Simulation summary

Q: What does GGA-PBEsol give for GaAlBP3 (C2221)?
A: The lowest optical phonon at the zone centre (negative if imaginary) is 114.5 cm⁻¹, the mean electronic relative permittivity is 10.69, the mean lattice thermal conductivity at 300 K is 39.29 W/(m K), the mean lattice thermal conductivity at 300 K with a single isotope of each element is 40.67 W/(m K) and the long-wavelength refractive index (mean over directions) is 3.269.

Q: What does optB88-vdW give for Ag2 P1 S3 (Imm2)?
A: The volume is 22 Å³ per atom.
Measurements on Ag2 P1 S3 (P212121) find a volume of 20.21 Å³/atom (diffraction).

Q: What does GGA-PBEsol give for Br4 Cl2 Hf1 Na2 (C2/m) (in the unit cell of In2HfCl2Br4)?
A: The theoretical band gap is 3.1 eV.

Task: estimate the BEEF-vdW result for Cu2 Ga1 Pt3 (P2/m).
Answer: volume 14 Å³ per atom

Q: What does GGA-PBEsol give for Cl4 In1 K1 (I4_1/a)?
A: The shear modulus (Hill average) is 5.47 GPa, the Young's modulus (Hill average) is 14.33 GPa, the elastic constant C11 is 21.72 GPa, the elastic constant C12 is 10.93 GPa, the elastic constant C13 is 8.37 GPa and the elastic constant C33 is 16.76 GPa.

Task: estimate the GGA-PBEsol result for C1 Cu1 V2 (R-3m).
Answer: density of states within about 0.2 eV of the Fermi level 0.746 states/eV per atom, mean Fermi velocity 2.836 10⁵ m/s, shear modulus (Hill average) 96.90 GPa, Young's modulus (Hill average) 248.5 GPa, elastic constant C11 366.3 GPa and elastic constant C12 98.61 GPa

Task: estimate the AM05 result for Mg2Cd3STe4 (R3m) (remark: doubtful: it includes the strain energy of another functional's geometry).
Answer: formation energy -0.6 eV per atom

Task: estimate the MS-B86bl result for K4 S1 Se1 (P4/mmm).
Answer: electron effective mass 0.38 electron masses

Q: What does LDA give for As1 In4 Sb3 (R3m)?
A: The density of states within about 0.2 eV of the Fermi level is 0.051 states/eV per atom.

Q: What does GGA-PBEsol give for Al1 C1 Hf1 Zr1 (P-3m1) (in the unit cell of ZrNbAlC)?
A: The phonon-limited resistivity at 300 K is 16 μΩ cm.

Q: What does vdW-DF-cx give for Ca2IrCdC (P4/mmm)?
A: The formation energy is -0.3 eV per atom.

Task: estimate the r²SCAN result for CaPd2As2P2 (Immm) (remark: doubtful: the cell and its end members may not have kept one structure).
Answer: energy of mixing from CaPd2P4 and CaPd2As4 in the I4/mmm structure 29.38 meV/atom

Task: estimate the GGA-PBEsol result for Ge1 Mo6 Si1 (Pm-3).
Answer: density of states within about 0.2 eV of the Fermi level 0.500 states/eV per atom, shear modulus (Hill average) 133.9 GPa, Young's modulus (Hill average) 343.4 GPa, elastic constant C11 484.7 GPa, elastic constant C12 151.6 GPa and elastic constant C44 115.7 GPa

Task: estimate the r²SCAN result for Cr1 Cu1 Ga2 Rh4 (P4/mmm).
Answer: magnetic moment 0.0 μB per atom

Q: What does HSE give for Al2 As3 B2 P1 (Cm)?
A: The volume is 17 Å³ per atom.

Task: estimate the r²SCAN result for Cu1 Ge2 La2 Pd1 (P-6m2) (uniaxial strain ∥ [1-100]: +0.8%) (remark: without LO-TO splitting).
Answer: highest zone-center phonon 225 cm⁻¹

Task: estimate the GGA-PBEsol result for Al1 In1 N3 Sc1 (P3m1).
Answer: hole mass (harmonic mean over directions) 0.686 m_e, shear modulus (Hill average) 128.8 GPa, Young's modulus (Hill average) 321.6 GPa, elastic constant C11 407.6 GPa and elastic constant C12 132.2 GPa

Task: estimate the OFR2 result for Ag2 Mg1 Sr1 Zn2 (P-3m1).
Answer: density of states within about 0.2 eV of the Fermi level 0.410 states/eV per atom

Task: estimate the MS-B86bl result for Ca2 Ge3 (C2/m).
Answer: density of states within about 0.2 eV of the Fermi level 0.512 states/eV per atom

Q: What does PET-MAD-S 1.6 (machine-learned potential) give for Ge1 Sb2 Te1 Tl4 (I-42m)?
A: The volume is 36 Å³ per atom.

Q: What does optB86b-vdW+SOC give for Ag2 Ni1 Pd5 (P2/m) (in the unit cell of Pd5PtAg2)?
A: The density of states within about 0.2 eV of the Fermi level is 1.309 states/eV per atom, the largest spin moment on one atom is 0.915 μB and the largest orbital moment on one atom, in size is 0.126 μB.

Q: What does r2SCAN+rVV10+SOC give for FeNi2Te4 (C2/m) (at 10 GPa)?
A: The volume is 18 Å³ per atom.

Q: What does vdW-DF give for TiVP (P-62m) (remark: doubtful: it includes the strain energy of another functional's geometry)?
A: The formation energy is -0.9 eV per atom.

Task: estimate the GGA-PBEsol result for Si1 Sn1 Sr1 Zn2 (I4mm).
Answer: volume 21 Å³ per atom

Task: estimate the MACE-MPA-0 (machine-learned potential) result for Ca1 Mg1 S1 Se1 (Amm2).
Answer: lowest optical phonon at the zone centre (negative if imaginary) -130.8 cm⁻¹

Task: estimate the WC result for As2 S1 Sc3 (P-3m1).
Answer: theoretical band gap 0.0 eV

Task: estimate the PET-OMat-S (machine-learned potential) result for BaPtGa2 (R-3m).
Answer: shear modulus (Hill average) 19.92 GPa, Young's modulus (Hill average) 53.44 GPa, elastic constant C11 105.6 GPa, elastic constant C12 62.36 GPa, elastic constant C13 27.80 GPa and elastic constant C33 76.37 GPa

Q: What does LDA give for Al2 Ca1 Mg4 Sn2 Sr1 (Amm2) (remark: doubtful: it includes the strain energy of another functional's geometry)?
A: The formation energy is -0.3 eV per atom.

Q: What does PBEsol+D3 give for Al1 Cd2 Ga1 (C2/m)?
A: The theoretical band gap is 0.0 eV.

Task: estimate the SevenNet-0 (machine-learned potential) result for Cd1 Hg2 S5 Zn2 (R3m).
Answer: formation energy -0.5 eV per atom

Task: estimate the GGA-PBEsol result for Ga1 Mg1 Pd1 Zr1 (F-43m) (remark: without LO-TO splitting).
Answer: highest zone-center phonon 259 cm⁻¹

Task: estimate the rVV10 result for I2 Sr2 Te1 (P-3m1) ((0001)-plane biaxial strain: +2%, cell clamped out of plane).
Answer: energy relative to the unstrained cell 4.889 meV/atom and mean in-plane stress, positive in tension 0.889 GPa